First-principles data

orthorhombic InS (Pnnm), [010], [001] shear strain component = +4.5% / DD-r²SCANH / calculated band gap: 2.33 eV; vs experiment: unstrained InS (orthorhombic, Pnnm): band gap 2.11 eV (single crystal, 10 K, optical absorption)
tetragonal Fe<sub>4</sub>PtPd<sub>2</sub>Ni<sub>3</sub> (P4mm) / HSE / calculated band gap: 0.00 eV
monoclinic AgCuSe<sub>6</sub> (C2/m), (100) plane strained biaxially by +2% / HSE / calculated band gap: 0.00 eV
L21 Ni<sub>2</sub>CuSn, (111) biaxial strain, ε<sub>∥</sub> = -3%, ε<sub>⊥</sub> = 0 / HSE / calculated band gap: 0.00 eV
double perovskite Sr<sub>2</sub>AlTaO<sub>6</sub> / DD-RSH-CAM / calculated band gap: 6.38 eV
tetragonal TiTaNiAl<sub>5</sub> (P4/mmm) / WC / calculated band gap: 0.00 eV
rhombohedral YRu<sub>2</sub>NiGa<sub>4</sub> (R-3m) / LDA / calculated band gap: 0.00 eV
monoclinic XeC<sub>2</sub>O<sub>4</sub>F<sub>2</sub> (C2/m), at p = 1.5 GPa / HSE06+D3(BJ) / calculated band gap: 4.68 eV
C7H8S (P21) / N12 / calculated band gap: 3.79 eV
AuSi4As2 (C2/m) / HSE03+SOC / calculated band gap: 0.00 eV
NaCuSe (Cmme), +2% biaxial strain in the (001) plane / TM / calculated band gap: 1.86 eV
rhombohedral Pb<sub>2</sub>SnHg<sub>2</sub>S<sub>5</sub> (R3m) / GGA-PBEsol / calculated band gap: 0.00 eV
triclinic C<sub>7</sub>H<sub>7</sub>ClO<sub>4</sub> (P-1) / HSE06+D3 / calculated band gap: 3.79 eV
monoclinic ScTaCoSi<sub>2</sub> (C2/m), (010) biaxial strain, ε<sub>∥</sub> = +2%, ε<sub>⊥</sub> = 0 / r²SCAN / calculated band gap: 0.00 eV
tetragonal Ba<sub>2</sub>CoNi<sub>3</sub>P<sub>8</sub> (P-4m2) / HSE / calculated band gap: 0.00 eV
monoclinic Nb<sub>2</sub>Sn<sub>3</sub>Se<sub>10</sub> (C2/m), lattice parameters set to Nb<sub>2</sub>Sn<sub>3</sub>S<sub>10</sub> values / HISS / calculated band gap: 0.00 eV
LiLa2O3H (Immm), +3% shear strain between [100] and [010] / AM05 / calculated band gap: 1.86 eV
hexagonal Zr<sub>2</sub>S (P6<sub>3</sub>/mmc), at p = 7.5 GPa / GFN1-xTB (tight binding) / calculated band gap: 0.00 eV
cubic Rb<sub>2</sub>AgBiF<sub>6</sub> (Fm-3m) / HSE / calculated band gap: 4.13 eV
tetragonal Ag<sub>2</sub>Bi<sub>2</sub>O<sub>2</sub>SSe (P4mm) / revM11 / calculated band gap: 5.59 eV
PtPd8 (I4/mmm) / LDA / calculated band gap: 0.00 eV
tetragonal LaTaO<sub>4</sub> (I4<sub>1</sub>/a), at p = 5 GPa / HSE / calculated band gap: 6.33 eV
B2 CoFe (Pm-3m), [001] axis strained uniaxially by +0.8% / HSE / calculated band gap: 0.00 eV; vs experiment: unstrained CoFe (phase not stated): band gap 0 eV (metallic, no gap)
monoclinic Ca<sub>5</sub>Li<sub>2</sub> (C2/c), lattice parameters set to Ca<sub>5</sub>Au<sub>2</sub> values / GGA-PBEsol / calculated band gap: 0.00 eV
rhombohedral AcCd<sub>2</sub>BiO<sub>6</sub> (R3), R3 atomic arrangement with 50% mixed pairs / HSE / calculated band gap: 1.89 eV
hexagonal In<sub>5</sub>C<sub>3</sub>P (P6<sub>3</sub>mc) / r²SCAN / calculated band gap: 0.00 eV
La2Ni2In (P4/mbm), +2.4% biaxial strain in the (100) plane / r²SCAN / calculated band gap: 0.00 eV; vs experiment: unstrained La2Ni2In (tetragonal Mo2FeB2 type, P4/mbm): band gap 0 eV (metallic, no gap)
tetragonal VAl<sub>8</sub> (I4/mmm) / HSE / calculated band gap: 0.00 eV
monoclinic Sr<sub>2</sub>CaCoS<sub>6</sub> (P2<sub>1</sub>/c), non-spin-polarized / HSEsol / calculated band gap: 0.00 eV
PbZn7O8 (P3m1), +4.5% biaxial strain in the (0001) plane / r²SCAN / calculated band gap: 1.16 eV
triclinic AgBiS (P1) / TM / calculated band gap: 0.00 eV
Mg6Pd8PbAs (P2/m) / GGA-PBEsol / calculated band gap: 0.00 eV